DFT results

According to PBEsol, PtTiSi2 (space group Pmmm, orthorhombic) has a transverse speed of sound in a polycrystal of 1.961 km/s and an elastic Debye temperature of 275.1 K. At the r2SCAN level, Sn4Si7C (space group Pm) (+2% biaxial strain in the (010) plane) shows a volume of 23 Å³/atom. At the PET-OMat-S (machine-learned potential) level, Fe10Ga5Si (space group Immm) (remark: doubtful: it relaxed to a cell whose proportions differ from the given one's by over 8%) shows a formation energy of -0.1 eV/atom. At the WC level, Rh2YP2 (space group P4/nmm, tetragonal) shows a volume of 16 Å³/atom. According to PBEsol, CoPtNi2Si4 (space group Pmm2) has a formation energy of -0.6 eV/atom. At the r2SCAN level, InAl4As4Sb (space group I-4m2) (+0.8% biaxial strain in the (001) plane) shows a theoretical band gap of 1.3 eV. According to r2SCAN, NbBaB4 (space group P6/mmm, hexagonal) has a volume of 12 Å³/atom. At the rMS-RPBEl level, NbW2B6 (space group R-3m) shows a volume of 9 Å³/atom. According to HSE06@PBE, ordered Mg0.5Zn0.5Se (space group P3m1, trigonal) (+3% strain applied along the [0001] axis) has a theoretical smallest direct gap of 2.512 eV. According to HSE06, NbLaSr2O6 (space group C2/m, monoclinic) (lattice parameters set to Ba2LaNbO6 values) has a theoretical band gap of 4.6 eV. At the r2SCAN+D3(BJ) level, ordered TiI2.5Br0.5 (space group Amm2, orthorhombic) ((001) plane strained biaxially by +3%) shows a volume of 36 Å³/atom. According to rigid-ion Morse (force field), Al2Mg3O6 (space group R3m, rhombohedral) has a shear modulus (Hill average) of 31.09 GPa, a Young's modulus (Hill average) of 87.96 GPa, an elastic constant C11 of 216.4 GPa, an elastic constant C12 of 184.4 GPa, an elastic constant C13 of 113.7 GPa and an elastic constant C33 of 292.8 GPa. According to PBEsol, TmCuGe (space group P63mc) has a net magnetic moment of 0.5 μB/atom. At the LDA level, Hf3Pt2NiAl3 (space group P-62m) shows a theoretical band gap of 0.0 eV. According to MACE-MPA-0 (machine-learned potential), MoGe2 (space group Pnma) has a shear modulus (Hill average) of 99.36 GPa, a Young's modulus (Hill average) of 246.2 GPa, a Poisson's ratio (Hill average) of 0.239, a longitudinal speed of sound in a polycrystal of 5.921 km/s, a transverse speed of sound in a polycrystal of 3.467 km/s and an elastic Debye temperature of 452.8 K. According to rev-vdW-DF2, Pt2PdMn3 (space group P3m1) (no spin) has a density of states within about 0.4 eV of the Fermi level of 1.458 states/eV per atom. At the PBEsol level, SnMn4Sb3 (space group P-6m2, hexagonal) (magnetic ordering: UUD) shows a net magnetic moment of 0.5 μB/atom. According to PBEsol, PtIr2Zr (space group P4/mmm, tetragonal) has an elastic Debye temperature of 403.7 K. At the r2SCAN level, ordered Hf0.8Ti0.2C (space group R-3m, rhombohedral) shows a volume of 12 Å³/atom. According to r2SCAN+D3(BJ), LiBi2NbO6 (space group P21/c) has a volume of 13 Å³/atom. According to r2SCAN, ZnPtCoTi (space group F-43m, cubic) (lattice parameters set to TiCoNiZn values) has a bulk modulus of 321 GPa. At the rVV10 level, NpH2 (space group Fm-3m) (+0.8% biaxial strain in the (001) plane) (remark: not the ground state) shows a volume of 12 Å³/atom. At the SevenNet-l3i5 (machine-learned potential) level, Ta2Sc4O11 (space group P-1, triclinic) shows a formation energy of -3.3 eV/atom. According to LAK, Mn3Si (space group Pm-3n, cubic) (remark: doubtful) has a volume of 15 Å³/atom. When Mn3Si (Fm-3m) is measured, the volume is 11.71 Å³/atom (diffraction). At the SOGGA level, Ni3PtS6 (space group R3, rhombohedral) shows a density of states within about 0.4 eV of the Fermi level of 0.579 states/eV per atom. At the r2SCAN level, MgNiAs (space group F-43m, cubic) shows a volume of 16 Å³/atom. According to HSE06, HgPb2SSe2 (space group Cmc2_1, orthorhombic) has a density of 7.663 g/cm³, a mean distance to the nearest neighbour of 2.675 Å, a lattice constant a of 17.19 Å, a lattice constant b of 6.361 Å, a lattice constant c of 6.381 Å and a mean distance from the Pb site to its 4 nearest neighbours of 2.978 Å. At the PBEsol level, Al3Fe2RhHf3 (space group P-62m, hexagonal) shows a density of states within about 0.2 eV of the Fermi level of 0.778 states/eV per atom, a shear modulus (Hill average) of 57.07 GPa, a Young's modulus (Hill average) of 153.3 GPa, an elastic constant C11 of 234.2 GPa, an elastic constant C12 of 114.8 GPa and an elastic constant C13 of 147.0 GPa. At the HSE06 level, C13H11Br2N2Sb (space group Cm, monoclinic) shows a theoretical smallest direct gap of 3.001 eV. According to r2SCAN, TiIr (space group P4/mmm) (-2.4% uniaxial strain along [001]) has a mean transverse strain of 0.876 %. At the PBEsol+DMFT level, TiMnFe4 (space group F-43m) (+2.25% shear strain between [001] and [110]) shows a largest lasting moment of a d shell in the paramagnet of 3.298 μB and a largest instantaneous moment of a d shell of 3.522 μB. According to HSE06, Hf4B3C (space group Pm-3m) (remark: doubtful: it includes the strain energy of another functional's geometry) has a formation energy of -0.6 eV/atom.